Simulation summary

DFT-r2SCAN gives a rhombohedral Sm2Co5Ga2(0001) slab [R-3m] a work function Φ of 2.5 eV.
r2SCAN+rVV10 predicts that orthorhombic SrGeSe2 [Pmc2_1] has a mass per unit volume of 5.12 g/cc, an E_compound − E_competing phases of 42 meV per atom and a cohesive energy Ec of 4.15 eV/atom.
In the lab, Ga0.75Al0.25N (alloy, P63mc) shows a band gap of 3.95 eV (film, 106 nm, 300 K, spectroscopic ellipsometry). DFT-HSE06 gives monoclinic ordered Ga0.75Al0.25N [Pm] a calculated Eg^dir of 3.76 eV and a calculated Eg^SOC of 3.76 eV.
When Na2TiO3 (phase not stated) is measured, the density is 3.19 g/cm³. DFT-r2SCAN gives Na2TiO3 [C2/c] a mass per unit volume of 3.61 g/cc, an E_compound − E_competing phases of -15 meV per atom and a cohesive energy Ec of 5.22 eV/atom.
DFT-r2SCAN predicts that cubic Ca7ScF16 [Fm-3m] has a shear modulus G of 43 GPa and a Young's modulus E of 112 GPa.
the study of doping limits (r2SCAN+rVV10, against HSE06's band edges) predicts that cubic ordered Cd0.75Zn0.25S [P-43m] has a p-type Fermi-level pinning energy above the valence-band maximum of -0.01 eV and an n-type Fermi-level pinning position below the conduction band edge of -0.62 eV.
In experiments on Sr2N (R-3m), the bulk modulus is 33 GPa (synchrotron powder XRD in a diamond-anvil cell at room temperature). r2SCAN+rVV10 gives Sr2N [R-3m] a bulk modulus B of 28 GPa.
DFT-r2SCAN predicts that an orthorhombic Ca2InAsN4(110) slab [Pmn2_1] has a specific surface energy of 0.9 J m-2.
r2SCAN+rVV10 predicts that a tetragonal Ag8Se(211) slab [I4/mmm] has a specific surface energy of 1.1 J m-2.
DFT-r2SCAN gives V64SnSi31C32 [P-6m2] a cell volume per atom of 11 Å³/atom.
DFT-r2SCAN predicts that HfCo2Si2 [I4/mmm] has a cell volume per atom of 13 Å³/atom.
RPBE predicts that a monoclinic Ag8Zn2Ga(112) slab [C2/m] (remark: on (112), next to Ag and Zn, at a higher saddle than the lowest, with the bond at 1.84 Å) has a RPBE transition-state energy for O2 dissociation of -0.506 eV.
DFT-r2SCAN gives tetragonal Mn3Ni7Ge2 [I4/mmm] a largest local moment of 3.73 Bohr magnetons, a saturation magnetization of 1.27 T, a magnitude of the spin polarisation of the Fermi-level density of states of 14 % and a min(E_non-FM) − EFM of 30 meV per magnetic atom.
DFT-r2SCAN predicts that Bi2Ta6O19 [P63/mcm] has a calculated VBM–CBM gap of 0.0 eV.
DFT-r2SCAN gives cementite-type Pd3P a formation energy of -0.5 eV/atom.
r2SCAN+rVV10 predicts that monoclinic Tb3Dy2Se6 [C2/m] has a cell volume per atom of 25 Å³/atom.
DFT-r2SCAN predicts that an orthorhombic LaAu(010) slab [Cmcm] (remark: on (010), N next to La, H to Au and La) has a DFT-r2SCAN reaction barrier for NH3 dissociation from the adsorbed molecular precursor of 0.76 eV and a NH3 dissociation TS energy (r2SCAN) of -0.039 eV.
r2SCAN+U gives double perovskite La2MgMnO6 a formation energy of -3.2 eV/atom.
r2SCAN+U gives MoSi2O6 [C2/c] a formation energy of -2.7 eV/atom.
Measurements on InS (Pnnm) find a band gap of 1.9 eV (single crystal, 300 K, optical measurements). DFT-HSE06 predicts that orthorhombic InS [Pnnm] has a calculated VBM–CBM gap of 2.2 eV.
r2SCAN+U+rVV10 predicts that a cubic Cu5FeO8(310) slab [F-43m] (remark: may be polar) has a specific surface energy of 1.3 J m-2.
DFT-r2SCAN predicts that the (210) surface of AsTe [Fm-3m] has a NH3 adsorption energy ΔE_ads in the molecular state from r2SCAN of -0.19 eV.
r2SCAN+rVV10 gives orthorhombic Mg2ZnS3 [Cmc2_1] a cell volume per atom of 21 Å³/atom.
r2SCAN+rVV10 predicts that a neutral missing Hg atom in tetragonal Hg4BeSe5 [I-4] (at the Hg-rich extreme) has a formation energy of 1.7 eV.
DFT-HSE06 predicts that orthorhombic HfSnO4 [Cmmm] (carriers: electrons) has a smallest HSE06 direct gap between the first and second conduction bands near the band edge (up to 5 eV) of 2.09 eV.
In the lab, MgIn2S4 (Fd-3m) shows a density of 4.132 g/cm³ (spinel, X-ray density). DFT-r2SCAN gives cubic MgIn2S4 [Fd-3m] a mass per unit volume of 4.03 g/cc, an E_compound − E_competing phases of -10 meV per atom and a cohesive energy Ec of 3.66 eV/atom.
When K2MnO4 (Pnma) is measured, the formation enthalpy is -1180 kJ/mol (orthorhombic). DFT-r2SCAN gives orthorhombic K2MnO4 [Pnma] a formation energy of -1.8 eV/atom.
DFT-PBEsol predicts that triclinic Pd15VSe32 [P-1] (compare: elements) has a GGA-PBEsol atomic volume of 19.25 Å³/atom, a PBEsol formation enthalpy ΔHf at 0 K of -0.344 eV/atom and a highest PBEsol on-site magnetic moment of 1.33 Bohr magnetons.
TDDFT on the F centre (PBE0, in an embedded cluster) predicts that Cs6SBr4 [R-3c] has a mean F-center absorption energy (TDDFT) of 1.68 eV, a position of the lowest-energy component of the F-center band from time-dependent DFT of 1.442 eV and an energy splitting ΔE of the F center's optical absorption band in TDDFT of 0.53 eV.
DFT-r2SCAN gives an orthorhombic Gd2SnO5(110) slab [Pnma] a specific surface energy of 1.0 J m-2.
DFT-r2SCAN gives monoclinic ordered Sc0.25Al0.75N [Cm] a cell volume per atom of 11 Å³/atom.
DFT-PBEsol predicts that a neutral missing N atom in orthorhombic YTa2N4 [Cmcm] has a neutral vacancy formation energy E_f for the highest-electronegativity element of 2.98 eV and a M_tot(with vacancy) − M_tot(pristine) of 0.00 Bohr magnetons.